r2SCAN meta-GGA predicts that a (100) slab of HfTiBi [Pnma, no. 62] (film thickness 10.9 Å) has a theoretical energy gap of 0.00 eV.

HSE06 hybrid DFT predicts that Hf2Ni2AlSb [I-42d] has a theoretical energy gap of 0.66 eV.

HSE06 hybrid DFT gives a (001) slab of In [P4132, no. 213] (film thickness 8.1 Å) a theoretical energy gap of 0.00 eV. Experimentally, bulk In (I4/mmm) has a band gap of 0 eV (a metal, no gap).

HSE06 hybrid DFT predicts that the (010) surface of SnSi6C [Cm] (5.5 Å film) has a theoretical energy gap of 0.38 eV.

HSE06 hybrid DFT predicts that Ru8SiGe7 [R3, no. 146] has a theoretical energy gap of 0.62 eV.

optB88-vdW gives a sheet of Sn4PtS8Se2 [Cm] (2 layers) a theoretical energy gap of 1.06 eV.

HISS gives CoRhTe2Br2 [Pm, no. 6] a theoretical energy gap of 1.68 eV.

HSE06 hybrid DFT predicts that PtNi4Cu4 [I4/mmm, no. 139] has a theoretical energy gap of 0.00 eV.

HSEsol predicts that a (110)-oriented slab of ZrTiO4 (thickness ≈ 7 Å, indexed as {100} in the underlying tetragonal cell, S substituted for the outermost O) has a theoretical energy gap of 1.93 eV.

LC-ωPBE predicts that Fr2TeCl6 [Fm-3m, no. 225] has a theoretical energy gap of 8.13 eV.

DFT (PBEsol) predicts that Ir2AuZn3 [P2/m, no. 10] (remark: doubtful: it relaxed to a cell whose proportions differ from the given one's by over 8%) has a theoretical energy gap of 0.00 eV.

HSE06 hybrid DFT predicts that Ru2Si [C2/m, no. 12] has a theoretical energy gap of 0.00 eV.